Computed values

SevenNet-l3i5 (machine-learned potential) predicts that Sn3Pb3P8 (space group P-6) (at a pressure of 1 GPa) has a volume of 25.9 Å³ per atom. SevenNet-0 (machine-learned potential) gives Ag2ZnGeS4 (space group I-42m) a volume of 22.1 Å³ per atom. DFT-PBE gives LuCo4As2 (space group Pmn21) a volume of 13.6 Å³ per atom. In the lab, CsAgO (I4/m) shows a volume of 27.01 Å³/atom (diffraction). MACE-MPA-0+D3(BJ) (machine-learned potential) predicts that CsAgO (space group Cmcm) has a volume of 29.5 Å³ per atom. DFT-PBEsol gives HfTa2NbN4 (space group P-6m2) (+2.4% biaxial strain in the (0001) plane) a volume of 11.0 Å³ per atom. PBE+D3(BJ) predicts that Cu2SnP2Cl2 (space group Fmm2) (uniaxial strain ∥ [001]: +1.2%) has a volume of 20.7 Å³ per atom. PBE+D3(BJ) gives In3P2Sb (space group P3m1) a volume of 28.3 Å³ per atom. In the lab, unstrained SiC (R3m) shows a volume of 10.36 Å³/atom (diffraction). DFT (r2SCAN) predicts that 4H-SiC (space group P63mc) (+4.5% biaxial strain in the (0001) plane) has a volume of 11.3 Å³ per atom. LAK predicts that Sb2AlAs3 (space group I-4m2) has a volume of 30.1 Å³ per atom. PET-OMat-S (machine-learned potential) predicts that ordered Mg0.5Cd0.5Te (space group P-4m2) (uniaxial strain ∥ [001]: -0.8%) has a volume of 35.4 Å³ per atom. MACE-MPA-0+D3(BJ) (machine-learned potential) gives defect chalcopyrite HgGa2Te4 a volume of 31.7 Å³ per atom. Experiment gives unstrained H2O (I41/amd) a volume of 6.20 Å³/atom (diffraction). revPBE+D3 predicts that ice VIII (H2O) (space group I41/amd) ((001)-plane biaxial strain: +0.5%) has a volume of 5.7 Å³ per atom. PET-MAD-S 1.6+D3(BJ) (machine-learned potential) predicts that Nb4As3P (space group C2) has a volume of 16.9 Å³ per atom. MACE-MPA-0+D3(BJ) (machine-learned potential) predicts that K3Cl2Br (space group P-6m2) (P-6m2 site ordering, fraction of unlike pairs = 19%) has a volume of 32.7 Å³ per atom. DFT-PBEsol predicts that PtGe2Te3 (space group Immm) has a volume of 23.4 Å³ per atom. DFT-PBE predicts that Cd4SSeTe2 (space group P3m1) (-1.5% biaxial strain in the (0001) plane) has a volume of 31.1 Å³ per atom. DFT-PBE gives TbNi4Tl2Si4 (space group I-42m) a volume of 16.4 Å³ per atom. DFT-PBEsol gives CdZnS2 (space group P3m1) (-3.6% uniaxial strain along [0001]) a volume of 21.6 Å³ per atom. DFT-PBEsol predicts that TaPt2Si3 (space group Pmc21) has a volume of 15.1 Å³ per atom. PET-OMat-S (machine-learned potential) predicts that MnFeF4 (space group Cmmm) has a volume of 13.3 Å³ per atom. MACE-MPA-0 (machine-learned potential) gives SrHfAg2Sb4 (space group P4mm) (at a pressure of 2 GPa) a volume of 24.2 Å³ per atom. DFT-PBE predicts that Ga3Al2BN6 (space group P3m1) has a volume of 10.5 Å³ per atom. DFT-PBE predicts that ordered Hf0.5Ti0.5Si (space group Pmc21) ((001)-plane biaxial strain: -1.5%) has a volume of 15.9 Å³ per atom. Tersoff (force field) gives zinc-blende Si0.5Ge0.5 ((110)-plane biaxial strain: -0.8%) a volume of 21.0 Å³ per atom.